| compound | symmetry | system | experiment | method | theoretical band gap [eV] |
|---|---|---|---|---|---|
| monoclinic Pd4AgAu2 | C2, no. 5 | Imm2 order | - | r2SCAN | 0.0 |
| Mn2IrCo2AuAl2 | Imma | - | - | PBEsol+DMFT | 0.0 |
| orthorhombic Hf2PdC | Cmcm, no. 63 | - | - | HSE06 | 0.0 |
| Rb2Pt4SeS5 | Cm | - | - | vdW-DF3-opt1 | 1.2 |
| monoclinic C10H16N2O3S4 | C2/c, no. 15 | - | - | DD-r2SCANH | 5.1 |
| rhombohedral Ta2Fe3Co | R-3m, no. 166 | spins parallel | - | MVS | 0.0 |
| monoclinic InGa4N5 | Cm, no. 8 | - | InGa4N5 (alloy, P63mc): band gap 2.58 eV (film, 51 nm, band-edge photoluminescence peak) | revPBE0 | 3.0 |
| tetragonal Ta6AgAu | P4/mmm, no. 123 | - | - | PBEsol | 0.0 |
| rhombohedral Rh2RuAl4 | R3m, no. 160 | +1% biaxial strain in the (0001) plane | - | HISS | 0.0 |
| RuPtRhAl | F-43m | - | - | WC | 0.0 |
| PbHfS3 | R3c | - | - | B1WC | 2.0 |
| tetragonal PtF4 | I41md, no. 109 | +1.5% uniaxial strain along [110] | - | DD-RSH-CAM | 5.4 |